{"formula": "Mo2Ni2Cu2AlIr", "sg": "#47", "case": "superlattice, 2/2 stacking", "xc": "PET-OMat-S (machine-learned potential)", "heat of formation [eV per atom]": 0.03}
{"formula": "CoCl2", "case": "sheet, two layers, turned 180°, Cl over a deeper Cl", "xc": "r2SCAN meta-GGA", "CBM depth below vacuum [eV]": 5.28}
{"formula": "FeBr2", "case": "sheet", "xc": "rev-vdW-DF2", "D(E) averaged from about 0.2 eV below to about 0.2 eV above EF [states/eV per atom]": 0.940, "spin polarization near the Fermi level [%]": -100, "largest on-site spin moment [μB]": 3.452}
{"formula": "Ga2SeS", "case": "sheet, two layers, turned 180°, S over Se", "xc": "PBE+D3(BJ)", "length of lattice vector a [Å]": 3.676, "⟨dNN⟩ [Å]": 2.409, "vertical height h between the lowest and highest atoms [Å]": 13.17, "centre-to-centre interlayer spacing [Å]": 8.443}
{"formula": "Hf2N2IBr", "case": "sheet", "xc": "r2SCAN+rVV10", "theoretical lowest direct band-gap energy E_dir [eV]": 2.618}
{"formula": "TiPd2NiSi4", "sg": "#6", "xc": "DFT (PBE)", "V/N [Å^3/atom]": 14.4}
{"formula": "Ta2W2Se7S", "sg": "Cm", "case": "1 + 1 superlattice", "xc": "PBE+D3(BJ)", "theoretical VBM–CBM gap [eV]": 0.00}
{"formula": "A-lanthanum oxide", "experiment": "La2O3 (Ia-3): volume = 18.62 Å³/atom (diffraction)", "xc": "optB88-vdW", "V/N [Å^3/atom]": 16.6}
{"formula": "ZrSSe", "case": "sheet, two layers, parallel, Se over Zr", "xc": "r2SCAN meta-GGA", "remark": "doubtful", "CBM depth below vacuum [eV]": 5.22}
{"formula": "ordered Hf0.5Ti0.5Ge", "sg": "#38", "xc": "DFT (PBE)", "V/N [Å^3/atom]": 17.7}
{"formula": "SnSSe", "case": "sheet, double layer, interlayer rotation 180°, Se at the Sn top site", "xc": "PBE+D3(BJ)", "interlayer binding energy of the bilayer [J m-2]": 0.317}
{"formula": "MnAlSi", "sg": "#129", "xc": "BLYP", "remark": "doubtful: it includes the strain energy of another functional's geometry", "heat of formation [eV per atom]": -0.20}